First-principles data

Compound  Symmetry  Case  measured  Functional  Remark  Result
SrMg2Bi2  P-3m1  -  -  PBE  -  E_f -0.60 eV/atom
SSeW  -  2D sheet, bilayer, one layer rotated by 180°, Se directly above S  -  LDA  -  computed band gap 1.06 eV
carbon (C)  -  2D sheet  -  WC  -  work function 4.58 eV
AsBiSe2Te  -  2D sheet, bilayer, one layer rotated by 180°, Te directly above Se  -  r2SCAN  doubtful  E_vac − E_VBM 5.86 eV
In2GaAlSb2As2  Pmm2  2 + 2 superlattice  -  PBE  -  computed band gap 0.00 eV
HLaO2  P21/m  -  -  PBE  -  mean atomic volume 13.8 Å³ per atom
Br6CeLa  P-6  -  -  PBE  -  net spin moment 0.12 μB/atom
Se4SnZr  P3m1  -  -  LDA  doubtful: the gap is so narrow that the bands may be inverted  hole effective mass (harmonic mean over directions) 0.471 m_e
HfSSe  -  sheet  -  rSCAN  doubtful  E_vac − E_VBM 6.12 eV
ordered PdSi0.5Ge0.5  P21/c  2/2 SL  -  rSCAN  -  computed band gap 0.00 eV
CoPd3SSeTe2  P3m1  1/1 SL  -  PBE  -  crystal density 8.164 g/cm^3; average nearest-neighbor distance ⟨dNN⟩ 2.612 Å; lattice parameter a 3.918 Å; c-axis lattice parameter 11.39 Å; average distance from Se to its 6 nearest neighbors 2.694 Å; average distance from S to its 6 nearest neighbors 2.632 Å
AgPt  Pmmn  2/2 SL  -  EAM (force field)  doubtful: it relaxed to a cell whose proportions differ from the given one's by over 8%  mean atomic volume 15.6 Å³ per atom
Co2Cu4NiPt  P4mm  2/2 SL  -  PET-OMat-S (machine-learned potential)  -  E_f 0.03 eV/atom
CoFeNiPt  Pmmm  -  -  PET-OMat-S (machine-learned potential)  -  bulk modulus B 179 GPa
ZrS2  -  sheet, two layers, parallel, S over Zr  -  PBE+D3(BJ)  -  lattice parameter a 3.639 Å; average nearest-neighbor distance ⟨dNN⟩ 2.557 Å; vertical distance between the top and bottom atoms 8.808 Å; distance between the centres of the two layers 5.892 Å
ordered Cd0.5Hg0.5As2  F222  1/1 SL  -  r2SCAN  -  mean atomic volume 25.7 Å³ per atom
Nb3Sb  Pm-3n  -  volume = 18.24 Å³/atom (diffraction)  PET-OMAD-S (machine-learned potential)  -  mean atomic volume 18.0 Å³ per atom
NaLiBi2Te4  Pmma  2 + 2 superlattice  -  r²SCAN+rVV10  doubtful: differences from other cells or methods may come from unequal k-meshes, smearings or other settings  hole effective mass (harmonic mean over directions) 0.592 m_e
zinc-blende AlAs  F-43m  -  shear modulus = 44 GPa, Young's modulus = 116 GPa, C11 = 119 GPa (zincblende, 298 K), C12 = 57.2 GPa (zinc blende, 300 K), C44 = 57.2 GPa (zinc blende, 300 K)  PET-OMAD-S (machine-learned potential)  -  GH 36.54 GPa; polycrystalline Young's modulus (Hill) 92.86 GPa; second-order elastic constant C11 99.77 GPa; second-order elastic constant C12 51.28 GPa; second-order elastic constant C44 48.12 GPa
indium(II) sulfide (InS)  -  2D sheet  -  LDA  doubtful: it includes the strain energy of another functional's geometry  E_f -0.56 eV/atom
CaCdCl2H2O2  P3m1  1/1 SL  -  r2SCAN  -  crystal density 3.452 g/cm^3; average nearest-neighbor distance ⟨dNN⟩ 1.731 Å; lattice parameter a 3.780 Å; c-axis lattice parameter 10.01 Å; average distance from Cd to its 3 nearest neighbors 2.295 Å; average distance from Ca to its 3 nearest neighbors 2.309 Å
BrClPt  -  2D sheet, 180°-twisted bilayer, Br-on-Br stacking  -  PBE+D3(BJ)  doubtful  lattice parameter a 3.804 Å; vertical distance between the top and bottom atoms 7.983 Å
Cl2I2KLi2Na  R3m  1/1 SL  -  PET-MAD-S 1.6+D3(BJ) (machine-learned potential)  -  mean atomic volume 25.7 Å³ per atom
GeNiPtSi  Pm  -  -  PBEsol  -  average distance from Ni to its 10 nearest neighbors 2.560 Å